DFT results

| crystal | symmetry | functional | remark | result | measured |
|---|---|---|---|---|---|
| NaVSi2O6 | C2/c | LDA | - | formation energy per atom -2.84 eV per atom | - |
| B-type samarium sesquioxide | - | r²SCANh | - | mean atomic volume 14.9 Å3/atom | volume 14.97 Å³/atom (diffraction) |
| tetragonal ferrous telluride | - | BLYP | it relaxed far from the starting structure | Fe spin magnetic moment m_s 2.49 μ_B | ordered moment 2 μB (for Fe, approximate value, slight excess Fe, neutron diffraction) |
| B2 ZrIr | - | PBE0 | - | lattice parameter a 3.289 Å | a = 3.318 Å (B2) |
| KYbSiS4 | P21 | revPBE+D3 | - | mean atomic volume 23.2 Å3/atom | volume 24.10 Å³/atom (298 K, diffraction) |
| KAg11V4O16 | Pbca | RPBE | it relaxed far from the starting structure | calculated smallest direct gap 1.71 eV | - |
| samarium orthochromite | Pnma | BEEF-vdW | - | formation energy per atom -2.81 eV per atom | - |
| CsLiSO4 | Pnma | r2SCAN | - | cohesive energy per atom 4.40 eV per atom | - |